DFT results

| Compound | Space group | experiment | Method | Remark | Result |
|---|---|---|---|---|---|
| TlCrVCl6 | C2/m | - | r2SCAN+U | - | maximum on-site magnetic moment 2.68 μ_B; μ0M 0.00 T; E(lowest non-FM order) − E(FM) -57.6 meV per magnetic atom |
| RbNaCoO3 | P21/m | - | r2SCAN+U | - | maximum on-site magnetic moment 2.84 μ_B; μ0M 0.00 T; E(lowest non-FM order) − E(FM) -317 meV per magnetic atom |
| FeGaO4Sr | P2/m | - | r2SCAN+U+rVV10 | the magnetic order is undecided | maximum on-site magnetic moment 3.98 μ_B; μ0M 0.65 T; E(lowest non-FM order) − E(FM) 0.0 meV per magnetic atom |
| I7Nb2 | C2 | - | r2SCAN+rVV10 | - | maximum on-site magnetic moment 0.80 μ_B; μ0M 0.00 T; E(lowest non-FM order) − E(FM) -2 meV per magnetic atom |
| Ag2CaGdGe2 | P3m1 | - | GGA-PBE | - | maximum on-site magnetic moment 6.97 μ_B; μ0M 0.00 T; abs((N_↑ − N_↓)/(N_↑ + N_↓)) at EF 0.0 %; E(lowest non-FM order) − E(FM) -1 meV per magnetic atom |
| BrCsEuI2 | P4/mbm | - | r2SCAN+rVV10 | the magnetic order is undecided | maximum on-site magnetic moment 6.89 μ_B; μ0M 0.35 T; E(lowest non-FM order) − E(FM) 0.0 meV per magnetic atom |
| Zr2FeH5 | I4cm | - | r²SCAN | - | maximum on-site magnetic moment 1.27 μ_B; μ0M 0.00 T; abs((N_↑ − N_↓)/(N_↑ + N_↓)) at EF 0.0 % |
| Co2Na2O5Zn | P-3 | - | r²SCAN | the magnetic order is undecided | maximum on-site magnetic moment 0.08 μ_B; μ0M 0.01 T; abs((N_↑ − N_↓)/(N_↑ + N_↓)) at EF 86 % |
| AlY | Cmcm | - | GGA-PBE | - | maximum on-site magnetic moment 0.07 μ_B; μ0M 0.05 T; abs((N_↑ − N_↓)/(N_↑ + N_↓)) at EF 17 %; E(lowest non-FM order) − E(FM) 1 meV per magnetic atom |
| CuNiO8Te2 | P21/c | - | HSE | - | maximum on-site magnetic moment 1.72 μ_B; μ0M 0.00 T; E(lowest non-FM order) − E(FM) -10 meV per magnetic atom |
| O7V3 | P21/m | - | r2SCAN+U | the magnetic order is undecided | maximum on-site magnetic moment 0.71 μ_B; μ0M 0.08 T; E(lowest non-FM order) − E(FM) 0.7 meV per magnetic atom |
| La2ScMoO6 | P21/c | - | r²SCAN | - | maximum on-site magnetic moment 1.48 μ_B; μ0M 0.00 T; E(lowest non-FM order) − E(FM) -163 meV per magnetic atom |
| B4NpTc | Cmmm | - | r²SCAN | the magnetic order is undecided | maximum on-site magnetic moment 2.97 μ_B; μ0M 0.00 T; abs((N_↑ − N_↓)/(N_↑ + N_↓)) at EF 0.0 %; E(lowest non-FM order) − E(FM) -1 meV per magnetic atom |
| NiMn2O4 | P4122 | NiMn2O4 (Fd-3m): saturation moment per atom 0.0943 μB (cation distribution parameter y = 0.80) | HSE | - | maximum on-site magnetic moment 3.99 μ_B; μ0M 0.95 T; E(lowest non-FM order) − E(FM) -36 meV per magnetic atom |
| Nb3SiTe6 | Pc | - | r2SCAN+rVV10 | the magnetic order is undecided | maximum on-site magnetic moment 0.13 μ_B; μ0M 0.01 T; abs((N_↑ − N_↓)/(N_↑ + N_↓)) at EF 8 %; E(lowest non-FM order) − E(FM) 1 meV per magnetic atom |
| KSe2Ti | R-3m | - | GGA-PBEsol | the magnetic order is undecided | maximum on-site magnetic moment 0.68 μ_B; μ0M 0.11 T; abs((N_↑ − N_↓)/(N_↑ + N_↓)) at EF 37 %; E(lowest non-FM order) − E(FM) 1 meV per magnetic atom |
| ScCo5 | P6/mmm | - | GGA-PBE | - | maximum on-site magnetic moment 1.61 μ_B; μ0M 1.06 T; abs((N_↑ − N_↓)/(N_↑ + N_↓)) at EF 78 %; E(lowest non-FM order) − E(FM) 74 meV per magnetic atom |
| Li3Fe5O9 | P21 | - | r²SCAN | - | maximum on-site magnetic moment 3.55 μ_B; μ0M 0.00 T; E(lowest non-FM order) − E(FM) -404 meV per magnetic atom |
| Cs2ReI6 | Fm-3m | - | r²SCAN | - | maximum on-site magnetic moment 2.15 μ_B; μ0M 0.00 T; E(lowest non-FM order) − E(FM) -11 meV per magnetic atom |
| I2Mn | Ibam | I2Mn (hexagonal, P-3m1): ordered moment 4.6 μB (for Mn, neutron diffraction) | r2SCAN+rVV10 | - | maximum on-site magnetic moment 4.34 μ_B; μ0M 0.00 T; E(lowest non-FM order) − E(FM) -121.3 meV per magnetic atom |
| AlLi2Mn3O8 | C2/m | - | r2SCAN+U | the magnetic order is undecided | maximum on-site magnetic moment 3.37 μ_B; μ0M 0.00 T; E(lowest non-FM order) − E(FM) -1 meV per magnetic atom |
| Ti3TlN | Pm-3m | - | r²SCAN | - | maximum on-site magnetic moment 0.48 μ_B; μ0M 0.00 T; abs((N_↑ − N_↓)/(N_↑ + N_↓)) at EF 0.0 %; E(lowest non-FM order) − E(FM) -14 meV per magnetic atom |
| CrIrP | P-62m | - | GGA-PBE | - | maximum on-site magnetic moment 2.47 μ_B; μ0M 0.00 T; abs((N_↑ − N_↓)/(N_↑ + N_↓)) at EF 0.0 %; E(lowest non-FM order) − E(FM) -184 meV per magnetic atom |
| F7FeNiRb | P4mm | - | r²SCAN | - | maximum on-site magnetic moment 3.87 μ_B; μ0M 0.00 T; E(lowest non-FM order) − E(FM) -53 meV per magnetic atom |
| CuGdLi8 | P4/mmm | - | r²SCAN | - | maximum on-site magnetic moment 7.29 μ_B; μ0M 0.00 T; abs((N_↑ − N_↓)/(N_↑ + N_↓)) at EF 0.0 %; E(lowest non-FM order) − E(FM) -32 meV per magnetic atom |
| Mn3C | Pnma | - | GGA-PBE | - | maximum on-site magnetic moment 0.70 μ_B; μ0M 0.00 T; abs((N_↑ − N_↓)/(N_↑ + N_↓)) at EF 0.0 %; E(lowest non-FM order) − E(FM) -3 meV per magnetic atom |
| Ga3GdRu | Pm-3m | - | r²SCAN | - | maximum on-site magnetic moment 7.08 μ_B; abs((N_↑ − N_↓)/(N_↑ + N_↓)) at EF 5 %; E(lowest non-FM order) − E(FM) -11 meV per magnetic atom |
| Cu2O5S | Fddd | Cu2O5S (monoclinic dolerophanite, C2/m): ordered moment 0.86 μB (for Cu, 1.5 K, neutron powder diffraction); CuS0.5O2.5 (alloy, C2/m): saturation moment per atom 0.0575 μB (along b, 1.5 K, neutron diffraction) | HSE | - | maximum on-site magnetic moment 0.75 μ_B; μ0M 0.00 T; E(lowest non-FM order) − E(FM) -6 meV per magnetic atom |
| TiMnPt | Pnma | - | r²SCAN | - | maximum on-site magnetic moment 3.79 μ_B; μ0M 0.80 T; abs((N_↑ − N_↓)/(N_↑ + N_↓)) at EF 19 %; E(lowest non-FM order) − E(FM) 16 meV per magnetic atom |
| Fe3LiO5 | Cc | - | GGA-PBE | - | maximum on-site magnetic moment 3.18 μ_B; μ0M 0.00 T; E(lowest non-FM order) − E(FM) -681 meV per magnetic atom |
| Ca2IrNiO6 | P21/c | - | r²SCAN | - | maximum on-site magnetic moment 1.46 μ_B |
| Lu13Ni5 | Immm | - | r²SCAN | - | maximum on-site magnetic moment 0.26 μ_B; μ0M 0.03 T; abs((N_↑ − N_↓)/(N_↑ + N_↓)) at EF 10 %; E(lowest non-FM order) − E(FM) 8.4 meV per magnetic atom |